Computed values

As measured, SiC (P63mc) has a volume of 10.36 Å³/atom (6-layer polytype, diffraction). MACE-MPA-0 (machine-learned potential) gives 6H-carborundum (started as P63mc (form 2)) a volume of 10.6 Å³/atom.
Experimentally, As2Se3 (C2/m) has a volume of 23.13 Å³/atom (diffraction). PBE+D3(BJ) predicts that arsenic(III) selenide (As2Se3) (C2/m) has a volume of 22.9 Å³/atom.
Experimentally, Nb3Ge (Pm-3n) has a volume of 17.25 Å³/atom (diffraction). optB88-vdW predicts that A15 triniobium germanide has a volume of 17.3 Å³/atom.
When unstrained BiFeO3 (R3c) is measured, the volume is 12.36 Å³/atom (296 K, diffraction). rev-vdW-DF2 gives super-tetragonal bismuth iron oxide (+2% biaxial strain in the (001) plane) a volume of 13.3 Å³/atom.
GGA-PBEsol predicts that NiBi2SiO6 (R3) has a volume of 11.1 Å³/atom.
Experiment gives CuAl2 (I4/mcm) a volume of 14.96 Å³/atom (diffraction). EAM (force field) predicts that fluorite-type CuAl2 (Fm-3m) has a volume of 15.2 Å³/atom.
When unstrained CoSbS (Pmn21) is measured, the volume is 17.15 Å³/atom (diffraction). optB88-vdW predicts that costibite cobalt sulfoantimonide (Pmn21) (-1% biaxial strain in the (100) plane) has a volume of 17.2 Å³/atom.
PET-OMAD-S (machine-learned potential) predicts that Ca2YCP (P4/mmm) has a volume of 21.7 Å³/atom.
SevenNet-0 (machine-learned potential) gives Ni8Ge5Si3 (Pm) a volume of 13.1 Å³/atom.
SevenNet-0+D3(BJ) (machine-learned potential) predicts that Mg2HfSiO6 (R3) has a volume of 10.1 Å³/atom.
SevenNet-l3i5 (machine-learned potential) predicts that Sr5Ag4Al (P4/mmm) has a volume of 31.4 Å³/atom.
GGA-PBE predicts that NbZrCN (P4/mmm) has a volume of 11.7 Å³/atom.
PET-OMAD-S (machine-learned potential) gives Nb2TaAsO10 (Pm) (-1% uniaxial strain along [010]) a volume of 13.3 Å³/atom.
PET-OMat-S (machine-learned potential) gives SnCoSb2 (R3m) a volume of 28.8 Å³/atom.
PET-OMat-S (machine-learned potential) gives Sn2Rb2Cl3I3 (Pmmm) (at 0.5 GPa) a volume of 41.2 Å³/atom.
GGA-PBE predicts that VTi2Hf2Si3 (Pm) (-1.5% biaxial strain in the (010) plane) has a volume of 16.3 Å³/atom.